crystal & space group & measured & theory & result \\
\hline
YB$_6$ (yttrium hexaboride) & No. 221 & bulk modulus = 165.9 GPa (cubic CaB6-type, 300 K, synchrotron X-ray diffraction in diamond anvil cell) & the RPA on the bulk modulus (on r2SCAN's orbitals) & random phase approximation (RPA) bulk modulus B 180 GPa \\
Cu$_3$SiO$_5$ & No. 5 & - & r2SCAN & maximum atomic magnetic moment μ$_{max}$ 0.61 μ_B; saturation magnetization 0.00 T; energy by which FM order is favored over the best competing order -56 meV per magnetic atom \\
NbO(PO$_4$) (niobium oxyphosphate) & No. 9 & - & r2SCAN & net magnetization 0.0 μ_B/atom \\
BaSb2O6 & P-31m & - & diffusion Monte Carlo on cohesion (with LDA's fixed nodes, against r2SCAN+rVV10) & diffusion Monte Carlo correction to the cohesive energy -0.01 eV/atom \\